Computed values

Within GGA-PBEsol, Cu₄LiNb (F4̄3m, No. 216) is found to have an atomic volume of 12.9 Å^3/atom.
Within r²SCAN+D3(BJ), InSbSe₂ (P4/mmm, No. 123) is found to have an atomic volume of 25.4 Å^3/atom.
Mo₂PSi (P4mm, No. 99) was studied in r²SCAN+D3(BJ)-ATM, where its atomic volume equals 13.7 Å^3/atom.
Al₂As₄In₄NSb (Pm, No. 6) (+1.5% strain applied along the [100] axis) was studied in PET-MAD-S 1.6 (machine-learned potential), where its atomic volume equals 25.1 Å^3/atom.
Within rVV10, ordered Bi₂Te₂.₂₅S₀.₇₅ (Pm, No. 6) is found to have an atomic volume of 34.6 Å^3/atom.
Within GGA-PBEsol, ZnNbF6 (P312) is found to have an atomic volume of 12.9 Å^3/atom.
Within PBEsol+D3, CdMgO₃Zn (P3m1, No. 156) (P = 5 GPa) is found to have an atomic volume of 12.7 Å^3/atom.
LaAlO3 (Imma) was studied in r²SCAN, where its atomic volume equals 10.9 Å^3/atom. Experiment gives LaAlO3 (Pm-3m) a volume of 11.11 Å³/atom (diffraction).
CaO₄W (I4₁/a, No. 88) (-1% strain applied along the [001] axis) was studied in HSE, where its atomic volume equals 13.1 Å^3/atom. In the lab, unstrained CaO4W (I41/a) shows a volume of 13.04 Å³/atom (298 K, diffraction).
Within rSCAN, Ta2Tl (I4/mmm) is found to have an atomic volume of 19.6 Å^3/atom.
Within r²SCAN+D3(BJ)-ATM, BeTe (P42/mnm) is found to have an atomic volume of 23.4 Å^3/atom.
Within TM, Cl₂F₄Rb₂Zr (C2/m, No. 12) is found to have an atomic volume of 21.2 Å^3/atom.
CaLaAsS (R3m) was studied in PET-MAD-S 1.6 (machine-learned potential), where its atomic volume equals 26.8 Å^3/atom.
ZnZrF6 (R-3) was studied in GGA-PBEsol, where its atomic volume equals 16.2 Å^3/atom.
Ag₇Ir (Fm3̄m, No. 225) ((001)-plane biaxial strain: +1.5%) was studied in r²SCAN+SOC, where its atomic volume equals 16.8 Å^3/atom.
Within GGA-PBEsol, GaTiW₆ (Amm2, No. 38) is found to have an atomic volume of 15.5 Å^3/atom.
Within PET-OMAD-S (machine-learned potential), Ca₂SnTe₃ (Immm, No. 71) (+1% strain applied along the [010] axis) is found to have an atomic volume of 31.6 Å^3/atom.
O₄PbSr₃ (Pm3̄m, No. 221) was studied in r²SCAN, where its atomic volume equals 17.3 Å^3/atom.
Ge4Si3C (Pm) was studied in r²SCAN, where its atomic volume equals 18.7 Å^3/atom.
Within MS2, ordered Ge₀.₁₂₅Si₀.₈₇₅ (I4̄2m, No. 121) is found to have an atomic volume of 20.3 Å^3/atom.
Ga₂HfMo₅ (P4̄m2, No. 115) was studied in SOGGA, where its atomic volume equals 15.4 Å^3/atom.
rock-salt SrSe (Fm-3m) (-2.4% biaxial strain in the (001) plane) was studied in AM05, where its atomic volume equals 28.9 Å^3/atom. Experiment gives unstrained SrSe (Fm-3m) a volume of 30.23 Å³/atom (diffraction).
Within HSE, Ir2CuAgAl4 (C222) is found to have an atomic volume of 13.9 Å^3/atom.
FeNiPt₂ (P4/mmm, No. 123) was studied in HSE, where its atomic volume equals 13.8 Å^3/atom.
Within GFN1-xTB (tight binding), CSi (Imm2, No. 44) (P = 15 GPa) is found to have an atomic volume of 10.9 Å^3/atom. Measurements on CSi (24-layer polytype, R3m) at ambient pressure find a volume of 10.37 Å³/atom (diffraction).
Within r²SCAN+SOC, AsCa₂Sb₂ (Immm, No. 71) is found to have an atomic volume of 27.3 Å^3/atom.
NiY₂Zn (P4/mmm, No. 123) was studied in GGA-PBEsol, where its atomic volume equals 20.1 Å^3/atom.
Within GGA-PBEsol, C₄HfSi₂Ti (P3m1, No. 156) is found to have an atomic volume of 12.2 Å^3/atom.
Al₂BGaP₄ (Amm2, No. 38) was studied in HSE, where its atomic volume equals 18.1 Å^3/atom.
Al₄Rh₃Ru (Pmmm, No. 47) was studied in r²SCAN, where its atomic volume equals 13.2 Å^3/atom.
Within DFT-LDA, CaZn2AlGa (F222) is found to have an atomic volume of 17.8 Å^3/atom.
Within DFT-LDA, h-BN (P6₃/mmc, No. 194) (-0.5% strain applied along the [112̄0] axis) is found to have an atomic volume of 8.7 Å^3/atom. Experiment gives unstrained BN (P63/mmc) a volume of 9.04 Å³/atom (diffraction).